Simulation summary

Y2Pt3CuGa4 [C222], Sc substituting for Y, 1 in 6 / HSE (remark: doubtful: the cells may differ in a second way, such as a distortion that only some of them made, so their differences needn't come from the stated change) / density of states within about 0.4 eV of the Fermi level 0.396 states/eV per atom
monoclinic Y2IrSi2 [C2/m], germanium-on-silicon substitution (GeSi) (next to 1 Ir, 1 Si and 7 Y), 1/12 substitution / PET-OMat-S (machine-learned potential) / substitution energy -0.03 eV
cubic Rb2NbCl6 [Fm-3m] / r²SCAN / lattice constant a 10.07 Å / density 3.100 g/cm³ / mean distance to the nearest neighbour 2.672 Å / shortest distance between two atoms 2.417 Å [experiment: a = 10.074 Å (300 K, powder X-ray diffraction)]
monoclinic Ir2Al8Ge [C2/m], tin-on-aluminum substitution (SnAl) (15-fold site), 4.17% Sn-doped / HSE / density of states within about 0.4 eV of the Fermi level 0.188 states/eV per atom
rhombohedral Cd4HgSTe4 [R3m], (11-20) slab, film thickness 4.5 Å / EV93 / electron affinity 3.08 eV
monoclinic SnSiGe2Se8 [C2] / r²SCAN / volume 28.9 Å³ per atom
orthorhombic CsYHgSe3 [Cmcm], (1 1 0) slab, film thickness 4.1 Å / HSE / electron affinity 2.70 eV
rhombohedral BiAlF6 [R-3], tin-on-bismuth substitution (SnBi), 1/4 substitution / r²SCAN / net spin moment of the cell 1 μB / largest spin moment on one atom 0.307 μB
tetragonal LaAuIn5 [P4/mmm], neutral lanthanum-on-indium antisite (LaIn) (12-fold site), 28-atom cell, μi = μi(pure element) / HSE (remark: doubtful: it includes the strain energy of another functional's geometry) / formation energy -0.04 eV
tetragonal Ti4FeNi [P4/mmm] / HSE (remark: doubtful: it includes the strain energy of another functional's geometry) / formation energy -0.09 eV per atom
rhombohedral scandium(III) fluoride [R-3c], neutral scandium-site vacancy (VSc), 32 atoms per supercell / r²SCAN / theoretical widest gap near the Fermi level 4.044 eV / theoretical gap between filled and empty levels 1.591 eV
monoclinic InGaTe3 [C2], (1 0 0) slab, film thickness 12.8 Å / HSE / surface energy 0.27 J/m²
orthorhombic LaAuS2 [Pmma], (0 0 1) slab, film thickness 17.3 Å / GGA-PBEsol / ionization potential 4.30 eV
A15 Mo3Sn / HSE / density of states within about 0.4 eV of the Fermi level 0.462 states/eV per atom
orthorhombic In5GaP2Sb4 [Pmm2], magnesium-on-indium substitution (MgIn) (site 4 of 5), 1/10 substitution / LDA (remark: doubtful: it includes the strain energy of another functional's geometry) / substitution energy 0.00 eV
hexagonal Sr3PdSn3Bi2 [P-62m], (10-10) slab, film thickness 14.1 Å / GGA-PBEsol / density of states within about 0.2 eV of the Fermi level 0.353 states/eV per atom